DFT results

HSE06 predicts that CdAg$_{2}$SiSe$_{2}$S$_{2}$ (space group C2) has a valence band complexity factor N$_{v}$*K* from HSE06 of 2.2, a smallest principal hole effective mass (HSE06) of 0.67 mₑ, a maximum effective mass of holes over all directions with the HSE06 hybrid functional of 7.93 mₑ, a HSE06 minimum direct VB1–VB2 splitting near the VBM of 0.08 eV, an assured p-type complexity factor at the HSE06 level of 2.2 and an assured hole density-of-states effective mass (HSE06) of 1.69 mₑ.

G₀W₀@r2SCAN predicts that Bi$_{4}$Cd$_{3}$Ba$_{2}$ (space group Cmce) has a G0W0 band narrowing at the Fermi level (r2SCAN starting point) of -2 %, an occupied quasiparticle bandwidth from one-shot GW on r2SCAN of 5.44 eV and a quasiparticle renormalization factor Z at E$_{F}$ from G₀W₀ on top of r²SCAN of 0.711.

r2SCAN+rVV10 predicts that GaScSr$_{2}$O$_{5}$ (space group Ima2) has a bulk modulus of 126 GPa.

r2SCAN predicts that Cu$_{2}$BS$_{3}$ (space group Cmc2$_{1}$) has a phonon mean free path at 50% cumulative lattice thermal conductivity at 300 K (BTE, r2SCAN) of 96.0 nm and a four-phonon scattering fraction for heat-carrying modes at 300 K from the Boltzmann transport equation with r2SCAN of 9.8 %.

Measurements on La2OC2N4 (C2/c) find a volume of 13.86 Å³/atom (diffraction). HSE06 predicts that La$_{2}$OC$_{2}$N$_{4}$ (space group C2/c) has an atomic volume of 13.9 Å3/atom.

HSE06 gives β-BiAsO$_{4}$ (temperature: 300) a lattice contribution to the thermal conductivity at 300 K, maximum over all directions (Boltzmann transport, HSE06) of 2.29 W/(m K), an isotropic average of κ$_{l}$ at 300 K in the absence of isotopic disorder (HSE06 Boltzmann transport calculation) of 2.02 W/(m K), a HSE06-BTE ratio of four-phonon to total scattering for heat-conducting modes at T = 300 K of 15.3 %, a MFP below which phonons contribute 50% of κ$_{lat}$ at 300 K (HSE06, BTE) of 2.3 nm, a BTE-calculated a-axis lattice thermal conductivity κ$_{L}$ at T = 300 K at the HSE06 level of 2.29 W/(m K) and a κ$_{lat}$ along the b axis at 300 K from the phonon Boltzmann equation in HSE06 of 2.29 W/(m K).

r2SCAN gives Ag$_{2}$BaGeS$_{4}$ (space group P3$_{1}$21) an E$_{form}$ of -0.93 eV per atom.

r2SCAN+U, Reuss's bound at 300 K predicts that CuNa$_{4}$O$_{3}$ (space group Cc) has a r2SCAN+U Reuss bulk modulus B$_{R}$ at 300 K of 48.5 GPa.

vdW-DF-cx gives NbLaSi (space group P4/nmm) an E$_{form}$ of -0.56 eV per atom.

r2SCAN predicts that PdMn$_{2}$S$_{4}$ (space group Fd-3m) has an E$_{form}$ of -0.74 eV per atom.

r2SCAN predicts that orthorhombic perovskite HfCdO$_{3}$ (1 0 1) has a specific surface energy of 1.38 J/m2.

r2SCAN+DMFT at 600 K with a fixed double counting predicts that FeNi4 (space group I4/m) has a change in resistivity ρ on lowering the assumed scattering rate from Γ to Γ/10 of 15 %, a DMFT-calculated S²/ρ in the PM phase at 600 K of 11.2 μW/(cm K²) and an electronic thermal conductivity κ$_{e}$ in the paramagnetic state at 600 K from DMFT of 21.2 W/(m K).